DFT results

Calculations on Mg5Sn2 in Ibam, No. 72 with r2SCAN meta-GGA yield a cell volume per atom of 23.1 Å3/atom. Calculations on C12H12O7 in P-1, No. 2 with r2SCAN+rVV10 yield a cell volume per atom of 8.8 Å3/atom. Calculations on Ge2OsSc in Pbam, No. 55 with r2SCAN meta-GGA yield a cell volume per atom of 16.4 Å3/atom. With r2SCAN+rVV10, we obtain for C16H20INO2 in P-1, No. 2 a cell volume per atom of 9.6 Å3/atom. Calculations on Nb6FeSn2 in P-62m with r2SCAN meta-GGA yield a cell volume per atom of 18.2 Å3/atom. With r2SCAN+U, we obtain for Mg2Nb2O8V in C2/c, No. 15 a cell volume per atom of 11.2 Å3/atom. Calculations on CrPd14Ti in P4/mmm, No. 123 with r2SCAN meta-GGA yield a cell volume per atom of 14.8 Å3/atom. Calculations on Br6CaCs2Pu in Fm-3m, No. 225 with r2SCAN+U yield a cell volume per atom of 39.6 Å3/atom. With r2SCAN+U+rVV10, we obtain for Br2Ti in P6_3mc, No. 186 a cell volume per atom of 27.3 Å3/atom. With r2SCAN meta-GGA, we obtain for ordered Hf0.5Ti0.5Cu in Pmmn, No. 59 a cell volume per atom of 15.5 Å3/atom. Calculations on MgIn4Ga4 in I4/mmm with r2SCAN meta-GGA yield a cell volume per atom of 21.9 Å3/atom. With r2SCAN meta-GGA, we obtain for Ta3GaSi in Cmmm a cell volume per atom of 16.0 Å3/atom. Calculations on C10H12Cl4CoN2 in P-1, No. 2 with r2SCAN+rVV10 yield a cell volume per atom of 12.1 Å3/atom. With r2SCAN meta-GGA, we obtain for Ca2IrNi3P4 in P-4m2, No. 115 a cell volume per atom of 14.7 Å3/atom. With r2SCAN meta-GGA, we obtain for Co4Pt5 in I4/mmm a cell volume per atom of 13.6 Å3/atom. With r2SCAN meta-GGA, we obtain for FeNbRhZn in F-43m, No. 216 a cell volume per atom of 14.1 Å3/atom. Calculations on AgBi2 in C2/m, No. 12 with r2SCAN+rVV10 yield a cell volume per atom of 27.2 Å3/atom. Calculations on C32H34N4O2 in P-1, No. 2 with r2SCAN+rVV10 yield a cell volume per atom of 9.2 Å3/atom. Calculations on InNi2Ta in P4/mmm, No. 123 with r2SCAN meta-GGA yield a cell volume per atom of 15.0 Å3/atom. With r2SCAN+rVV10, we obtain for CsO8Os2Rb in C2/m, No. 12 a cell volume per atom of 24.6 Å3/atom. With r2SCAN+rVV10, we obtain for La4GaNTe in Cmcm a cell volume per atom of 28.3 Å3/atom. With r2SCAN+rVV10, we obtain for C22H18N4O6 in P-1, No. 2 a cell volume per atom of 9.2 Å3/atom. Calculations on C23H34O3 in P1 with r2SCAN+rVV10 yield a cell volume per atom of 7.8 Å3/atom. With r2SCAN meta-GGA, we obtain for CaGaSrZn in Amm2, No. 38 a cell volume per atom of 28.4 Å3/atom. With r2SCAN meta-GGA, we obtain for K2Pd(IO3)6 in R-3 a cell volume per atom of 15.4 Å3/atom. Calculations on Ag2ThBr8 in C2/m with r2SCAN+rVV10 yield a cell volume per atom of 34.2 Å3/atom. With r2SCAN+rVV10, we obtain for Rb5SrBr6 in C2/m a cell volume per atom of 40.8 Å3/atom. Calculations on RhZn16Zr2 in R3m, No. 160 with r2SCAN meta-GGA yield a cell volume per atom of 14.7 Å3/atom. With r2SCAN meta-GGA, we obtain for B6EuO12Ra2 in R-3, No. 148 a cell volume per atom of 13.7 Å3/atom. With r2SCAN meta-GGA, we obtain for Ir3Nb2Ni3 in Pmmm, No. 47 a cell volume per atom of 13.6 Å3/atom. With r2SCAN meta-GGA, we obtain for lomonosovite (Na5O13PSi2Ti2) a cell volume per atom of 11.7 Å3/atom. In the lab, Na5O13PSi2Ti2 (P-1) shows a volume of 12.01 Å³/atom (diffraction). With r2SCAN meta-GGA, we obtain for IrK2LuO6 in Fm-3m, No. 225 a cell volume per atom of 13.5 Å3/atom.